DFT results

[DFT (PBEsol)] AlNiY2O6 in No. 148, -2% biaxial strain in the (0001) plane: density of states within about 0.2 eV of the Fermi energy = 0.333 states/eV per atom, near-E_F spin polarization = 100 %, maximum site-projected spin moment = 0.731 μ_B, ΔE vs. the undeformed cell = 11.29 meV per atom, mean biaxial stress (tension positive) = -8.752 GPa
[DFT (PBEsol)] cubic K2SiF6 in No. 225: atomic volume = 14.6 Å^3/atom; vs lab value: volume 14.95 Å³/atom (298 K, diffraction)
[DFT (PBEsol)] Al2AsSb in P-4m2, +1% biaxial strain in the (001) plane: atomic volume = 26.2 Å^3/atom
[DFT (PBEsol)] Sc2SbFeO6 in Cm: heat of formation = -2.26 eV atom⁻¹
[DFT (r2SCAN)] Al2Ga2InSb5 in No. 160: atomic volume = 30.4 Å^3/atom
[AM05] InP: bulk modulus B = 64 GPa; vs lab value: bulk modulus 71.1 GPa (zincblende, 300 K, derived from measured elastic constants, ultrasonic wave velocity)
[DFT (PBE)] CoFe in Cmmm: density of states within about 0.2 eV of the Fermi energy = 0.856 states/eV per atom, near-E_F spin polarization = -65.42 %, maximum site-projected spin moment = 2.589 μ_B, energy relative to the CuPt-type phase = -72.53 meV per atom; vs lab value: CoFe (Pm-3m): ordered moment 2.9 μB (for Fe, ordered alloy, neutron diffraction and magnetometer)
[DFT (PBEsol)] Cs4Si3S3 in Fmm2: density of states within about 0.2 eV of the Fermi energy = 0.261 states/eV per atom
[DFT (PBEsol)] fluorite-type HgF2, at 10 GPa (remark: doubtful): static dielectric constant ε_0 = 8.5
[DFT (PBEsol)] NbMoCN in No. 160: heat of formation = -0.55 eV atom⁻¹
[revTPSS] InBiSTe2, sheet (remark: doubtful): ionization potential (IP) = 6.01 eV
[DFT (PBE)] ZnNi2O4 in Fd-3m, +1.2% biaxial strain in the (111) plane (remark: doubtful: the average over energy may be far from the value at the Fermi level itself, and can even change the other way): near-E_F spin polarization = 88.18 %